[rev-vdW-DF2] CdI2-type ferrous iodide, chromium dopant on an iron site, 1 in every 8 substituted: density of states within about 0.4 eV of the Fermi level = 0.972 states/eV per atom, spin polarisation near the Fermi level = -18.28 %, net spin moment of the cell = 1.161 μB, largest spin moment on one atom = 3.332 μB
[r²SCAN] Zr2CN in P4/mmm, neutral N vacancy, 32-atom cell, from the pure elements: formation energy = 3.87 eV
[r²SCAN] Zn5MgO6 in Cm, #8: formation energy = -1.84 eV/atom
[LDA (VWN)] CdI2-type hafnium(IV) selenide, 2D form, layer count 2: computed smallest direct gap = 1.284 eV [expt.: bulk HfSe2 (1T, P-3m1): smallest direct gap 2.02 eV (reflectivity)]
[GGA-PBE] ordered NiGe0.25Si0.75 in Pm, #6, neutral carbon interstitial, 32-atom simulation cell, with respect to the elemental phases: formation energy = 2.87 eV
[GGA-PBEsol] AlCu2Ni in F-43m, #216, neutral copper vacancy (next to 4 Cu and 4 Ni), periodic cell with 32 atoms: mean outward shift of the defect site's first shell of neighbours = -0.088 Å, largest shift of a host atom = 0.105 Å
[LDA] BiSeI (bismuth selenide iodide) in Pnma, #62 (remark: doubtful: it includes the strain energy of another functional's geometry): formation energy = -0.53 eV/atom [expt.: formation enthalpy -102.7 kJ/mol (powder, 298 K, EMF of concentration cells)]
[PBE+D3(BJ)] 12R-lead diiodide: lattice constant a = 4.544 Å, lattice constant c = 41.92 Å, density = 6.128 g/cm³, mean distance to the nearest neighbour = 3.237 Å, mean spacing of the layers = 6.987 Å [expt.: a = 4.557, c = 41.874 Å (diffraction); PbI2 (P-3m1): density 6.2 g/cm³ (300 K)]
[HSE] CrPS4 (chromium phosphorus tetrasulfide), 2D form: magnetic moment = 0.50 μB/atom
[MACE-MPA-0 (machine-learned potential)] TiZrHfGeO8 in I-4, #82: bulk modulus = 198 GPa
[HSE06@PBE] ZnS (zinc(II) sulfide) in Cm, #8, cadmium dopant on a zinc site (site 3 of 6), 1 in every 18 substituted: computed widest gap near the Fermi level = 3.048 eV, computed gap between filled and empty levels = 3.048 eV [expt.: undoped ZnS (phase not stated): band gap 3.6 eV (300 K)]
[PET-OMat-S (machine-learned potential)] Al3In3Cu2Co2 in Pm, #6: shear modulus (Hill average) = 51.39 GPa, Young's modulus (Hill average) = 131.2 GPa, highest zone-centre vibration of the computed cell = 342.3 cm⁻¹
[GGA-PBEsol] (10-10)-oriented L11 CuNi surface, 5.0 Å thick layer (remark: doubtful): largest spin moment on one atom = 0.565 μB
[r²SCAN] orthorhombic Co2C in Pnnm, under +3.6% of biaxial strain in the (001) plane (remark: doubtful): density of states within about 0.4 eV of the Fermi level = 0.999 states/eV per atom
[LDA] (110)-oriented zinc blende aluminium nitride surface, 18.6 Å thick layer: electron affinity = 3.06 eV [expt.: AlN (wurtzite, P63mc): electron affinity 1.9 eV (298 K)]
[GGA-PBE] Ge3C in P-6m2, #187: lattice constant a = 3.652 Å, lattice constant c = 12.51 Å, density = 5.286 g/cm³, mean distance to the nearest neighbour = 2.134 Å, shortest distance between two atoms = 1.584 Å
[GGA-PBEsol] ε-iron monosilicide in P213, #198, cobalt dopant on an iron site, 1 in every 16 substituted: net spin moment of the cell = 1.001 μB, largest spin moment on one atom = 0.286 μB
[PET-OMAD-S (machine-learned potential)] Bi3Sb2AsSe3Te6, 2D form: energy of mixing from BiSbSeTe2 and BiAsSeTe2 as such sheets = 7.848 meV/atom
[PBE+D3(BJ)] PbSb2O6-type CaSb2O6 in P-31m, (11-20) surface, 5.3 Å film (remark: doubtful: it includes the strain energy of another functional's geometry): surface energy = 1.29 J/m2
[CHGNet 0.3.0 (machine-learned potential)] Ag in R-3m, (11-20) surface, 8.6 Å film: surface energy = 0.62 J/m2 [expt.: Ag (Fm-3m): mean surface energy 1.14 J/m² (crystal-vapour)]
[PET-MAD-S 1.6 (machine-learned potential)] Cs3RbBa4I12 in Pm: bulk modulus = 12 GPa
[HSE06@PBE] HfO2 (hafnium dioxide) in Pca21, #29: computed widest gap near the Fermi level = 6.288 eV, computed gap between filled and empty levels = 6.288 eV [expt.: HfO2 (phase not stated): band gap 6.0 eV (gate oxide)]
[SevenNet-0 (machine-learned potential)] Cd4CsAs3 in R-3m, #166, neutral cadmium vacancy (4-fold site), 32-atom simulation cell, with respect to the elemental phases: formation energy = 0.55 eV
[GGA-PBE] Ga2Al2Sb3As in Fmm2 (remark: doubtful: the gap is so narrow that the bands may be inverted): hole mass (harmonic mean over directions) = 0.077 m_e
[r²SCAN] L12-ordered PtFe3: magnetic moment = 2.28 μB/atom [expt.: Fe0.75Pt0.25 (alloy, Fm-3m): saturation moment per atom 2.2 μB (magnetization)]
[r²SCAN] Ga2AlP3 in I-4m2, #119, neutral phosphorus vacancy (next to 2 Al and 2 Ga), periodic cell with 30 atoms (remark: doubtful): net spin moment of the cell = 1 μB
[GGA-PBE] ScB7N8 in Cm, neutral N vacancy (site 7 of 8), 48-atom cell (remark: doubtful): net spin moment of the cell = 1 μB
[GGA-PBEsol] (100)-oriented CaPbH4 surface in Pmn21, #31, 7.2 Å thick layer: surface energy = 0.37 J/m2
[GGA-PBE] LuInO3 in C2/m, (100) surface, 17.5 Å film: ionization potential = 6.22 eV
[r²SCAN] AlNbO4 (aluminium niobate) in Cmmm, #65 (remark: doubtful: it includes the strain energy of another functional's geometry): formation energy = -3.08 eV/atom
[SevenNet-l3i5 (machine-learned potential)] MnCoCTe in Pmn21, #31: formation energy = 0.16 eV/atom
[r²SCAN] In4Se3S, sheet (remark: doubtful): electron affinity = 4.10 eV